Simulation summary

DFT-HSE06 run on cubic MgZn3S4 (P-43m), -4.5% biaxial strain in the (001) plane finished: theoretical energy gap = 3.60 eV [experiment: Zn0.75Mg0.25S (alloy, P63mc): band gap 3.95 eV (film, 300 K, optical transmission)]
DFT-PBEsol run on rhombohedral CsSbSTe (R3m) finished: hole conductivity effective mass (directional harmonic mean) = 0.513 mₑ, Voigt–Reuss–Hill shear modulus = 17.54 GPa, Hill Young's modulus E_H = 44.81 GPa, C11 = 56.13 GPa, C12 = 18.76 GPa
rev-vdW-DF2 run on ZrS2 (R-3m), +2% biaxial strain in the (0001) plane finished: strain energy = 8.406 meV per atom, average in-plane stress (σ_xx + σ_yy)/2 (tensile > 0) = 2.873 GPa
AM05 run on tetragonal MnNi2Al3 (P4/mmm) finished: volume per atom = 12.0 Å³ per atom
AK13 run on trigonal GaB2P2Sb (P3m1) finished: electron band mass = 0.26 mₑ
DFT-PBEsol run on hexagonal KBeSb (P-6m2) (remark: doubtful) finished: relative permittivity ε_r (electronic contribution, averaged over directions) = 7.835, static refractive index n(0) averaged over directions = 2.799
DFT (LDA) run on triclinic CuInGeTe3Se (P1) finished: volume per atom = 28.0 Å³ per atom
HISS run on tetragonal WRu2Ni (I4/mmm) (remark: without LO-TO splitting) finished: highest phonon wavenumber at q = 0 (without LO–TO splitting) = 250 cm^-1
RPA@r2SCAN run on cubic YAu2Al (Fm-3m) finished: formation energy per atom = -0.74 eV atom⁻¹
DFT-HSE06 run on tetragonal Ir3Si (I4/mcm) finished: volume per atom = 13.5 Å³ per atom
M08-HX run on TiSi3C4 (P3m1), +2.4% uniaxial strain along [1-100] finished: theoretical minimum direct band gap = 4.441 eV
DFT-r2SCAN run on tetragonal ZrMo3C4 (I4/mmm) finished: formation energy per atom = -0.17 eV atom⁻¹
DFT-HSE06 run on trigonal Zn2STe (P3m1), +1.2% biaxial strain in the (11-20) plane finished: out-of-plane strain normal to (11-20) = -0.864 %
r2SCAN+D3(BJ) run on monoclinic LiAgP2 (C2/m) finished: theoretical energy gap = 0.21 eV
DFT-PBEsol run on trigonal Mg2Y3Al (P-3m1) finished: DOS within ~0.2 eV of E_F = 0.988 states/eV per atom, Voigt–Reuss–Hill shear modulus = 30.78 GPa, Hill Young's modulus E_H = 77.06 GPa, C11 = 110.4 GPa, C12 = 30.12 GPa, C13 = 16.01 GPa
CHGNet 0.3.0 (machine-learned potential) run on rhombohedral NaRhF6 (R-3) finished: Voigt–Reuss–Hill shear modulus = 5.60 GPa, Hill Young's modulus E_H = 15.32 GPa, C11 = 24.94 GPa, C12 = 12.90 GPa, C13 = 17.53 GPa, C33 = 32.95 GPa